Computed values

| Crystal | Space group | observed | Method | Formation energy [eV per atom] |
|---|---|---|---|---|
| Sr2Pt2Al | Immm | - | DFT-r2SCAN | -0.94 |
| CsKZnPH | Cmc21 | - | r²SCAN+rVV10 | -0.44 |
| Sb7Te | R-3m | - | r²SCAN+rVV10 | 0.03 |
| CaTe | P6_3/mmc | CaTe (Fm-3m): formation enthalpy = -63 kcal/mol | r²SCAN+rVV10 | -1.75 |
| NiIrSi | F-43m | - | DFT-r2SCAN | -0.58 |
| ThHfPd6 | P63/mmc | - | DFT-r2SCAN | -0.88 |
| tetragonal LiMnO2 | I41/amd | formation enthalpy = -836.3 kJ/mol | DFT-HSE06 | -2.04 |
| CaSc2O4 | Pnma | - | r²SCAN+rVV10 | -3.76 |
| SrNi2AlSi | P4/nmm | - | DFT-r2SCAN | -0.57 |
| Np4Zr5C5N4 | I4/mmm | - | DFT-r2SCAN | -1.21 |
| MgAu2I4 | P2/m | - | DFT-r2SCAN | -0.51 |
| BaZrN2 | P4/nmm | - | DFT-r2SCAN | -1.54 |
| Gd2MgThO6 | Cmc2_1 | - | DFT-r2SCAN | -3.62 |
| La2C2As | Cmmm | - | DFT-r2SCAN | -0.86 |
| TmV17B36 | P6/mmm | - | DFT-r2SCAN | -0.76 |
| La2Ni3PdSb4 | Pccm | - | DFT-r2SCAN | -0.81 |